SCAN predicts that trigonal Fe2PtNi (No. 156) has a calculated E_gap of 0.0 eV. DFT (PBE) gives AlB2-type TiB2 (No. 191) (at 16 GPa) an electronic DOS in a window of about ±0.2 eV centered on the Fermi energy of 0.123 states/eV per atom. LDA+SOC gives hexagonal Al2B2N3As (No. 187) a conduction-band effective mass of 0.15 m_0. DFT (PBE) gives LaPd2Al3 (P6/mmm) an atomic volume of 19 Å3/atom. Experimentally, it has a volume of 18.51 Å³/atom (diffraction). DFT (PBEsol) gives monoclinic NbSb2 (No. 12) ((010) plane strained biaxially by +0.8%) (remark: doubtful) an electronic DOS in a window of about ±0.2 eV centered on the Fermi energy of 0.166 states/eV per atom. rigid-ion Morse (force field) gives rutile SnO2 (P42/mnm) (started as Pnnm) an atomic volume of 12 Å3/atom. In the lab, it shows a volume of 11.91 Å³/atom (diffraction). r2SCAN meta-GGA gives tetragonal BaPbO2S (No. 123) (at 10 GPa) a density of states at the Fermi energy of 0.209 states/eV per atom. r2SCAN meta-GGA gives orthorhombic Nb3WO8 (No. 65) ((100) plane strained biaxially by -0.75%) a distance from oxygen to the furthest atom in its first coordination sphere of 2.100 Å and a strain perpendicular to the (100) plane of 0.263 %. DFT-LDA gives monoclinic ZrO2 (No. 14) (under biaxial strain of -2.25% in the (010) plane, other dimensions fixed) (remark: doubtful) a conduction-band effective mass of 1.31 m_0. DFT (PBE) gives a 2D form of TaS2 a frequency of the lowest Γ-point optical mode (negative values denote imaginary frequencies) of 218.3 1/cm. DFT (PBEsol) predicts that alpha-quartz SiO2 (uniaxially strained by +2.4% along [0001], zero transverse strain) (remark: without LO-TO splitting) has a maximum zone-center phonon frequency (no LO-TO splitting) of 1148 1/cm. In experiments on unstrained SiO2 (P3221), the highest zone-centre phonon is 1157 cm⁻¹ (1.5 K, infrared reflectivity fit). GFN1-xTB (tight binding) gives tetragonal GeSi5N8 (No. 82) ((001) plane strained biaxially by -3%) (remark: doubtful) a conduction-band effective mass of 1.09 m_0. DFT (PBE) predicts that B2 NiAl (Pm-3m) has a crystallographic density Dx of 5.871 g cm⁻³, an average nearest-neighbor distance of 2.506 Å, a unit-cell parameter a of 2.894 Å and a mean bond length between the Al site and its 8 nearest neighbours of 2.506 Å. In experiments on NiAl (Pm-3m), the density is 5.86 g/cm³ and a = 2.865 Å (CsCl type). DFT (PBEsol) predicts that cubic perovskite CaCoO3 has a unit-cell parameter a of 3.704 Å, a crystallographic density Dx of 4.804 g cm⁻³, an average nearest-neighbor distance of 2.005 Å, a distance from calcium to the closest atom in its first coordination shell of 2.619 Å and a distance from calcium to the furthest atom in its first coordination sphere of 2.619 Å. Experimentally, it has a = 3.734 Å (cubic perovskite). DFT (PBEsol) gives orthorhombic SrTiO3 (No. 38) an atomic volume of 12 Å3/atom. In experiments on SrTiO3 (Pm-3m), the volume is 11.91 Å³/atom (diffraction). r2SCANh gives tetragonal CaMnF4 (No. 140) a calculated E_gap of 4.5 eV.